Simulation summary

ZrSiO4 (zirconium(IV) silicate) (F-43m, cubic), same cell size and shape as GeSiO4 by DFT (PBEsol) → avg. NN distance r_NN 1.569 Å, average Zr-site bond length (4 nearest neighbors) 1.806 Å
WSiC2 (Pm, monoclinic) by r2SCAN meta-GGA → density of states N(E) averaged over approximately E_F ± 0.4 eV 0.285 states/eV per atom
chalcopyrite cadmium silicon diarsenide, +4.5% (001) biaxial strain, out-of-plane dimension fixed by PET-OMat-S+D3(BJ) (machine-learned potential) (remark: without LO-TO splitting) → highest optical phonon frequency at Γ 349 cm⁻¹
hcp Hf (P63/mmc) by DFT (PBEsol) (remark: doubtful) → average electron speed at the Fermi level 3.507 10⁵ m/s
Ba2ZrSnO6 (P4/mmm, tetragonal), same cell size and shape as Pb2ZrSnO6 by HSE06@PBE → calculated E_g 4.49 eV [measured: unstrained BaZr0.5Sn0.5O3 (alloy, Pm-3m): band gap = 4.2 eV (UV-vis diffuse reflectance at room temperature)]
Hf2Ti2C3N (R3m, rhombohedral) by DFT-LDA → density of states N(E) averaged over approximately E_F ± 0.2 eV 0.185 states/eV per atom
TiSTe (P-6m2) by DFT-LDA (remark: doubtful: it includes the strain energy of another functional's geometry) → ΔH_f -0.93 eV per atom
TaAlN2 (P-6) by DFT (PBEsol) → ΔH_f -0.88 eV per atom
AlInPSb (Pmm2, orthorhombic) by DFT (PBE) → volume 28.2 A^3/atom
NbPtSi2 (P2_1/m, monoclinic), under an applied pressure of 6 GPa by PET-OMAD-S (machine-learned potential) → volume 14.6 A^3/atom
Zn6S2Se3Te (P3m1, trigonal), [0001]–[1-100] shear strain: +4.5% by revPBE+D3(BJ) → electron effective mass m* 0.13 mₑ
InAl7P5As3 (Cm, monoclinic), same cell size and shape as InGa7P5As3 by DFT (PBEsol) → electron effective mass m* 0.34 mₑ
W2O5 (Cmmm), +1% biaxial strain in the (001) plane by optB88-vdW → volume 13.2 A^3/atom
SnHgSeTe (Pmm2, orthorhombic), uniaxial strain ∥ [010]: +4.5% by rSCAN (remark: doubtful) → ΔE vs. the undeformed cell 13.40 meV per atom
Rb3K3Ag2O2 (P-4m2, tetragonal) by SevenNet-0 (machine-learned potential) → bulk modulus B_0 19 GPa
MnNbP2 (P-3m1) by WC → net spin moment 0.42 μB/atom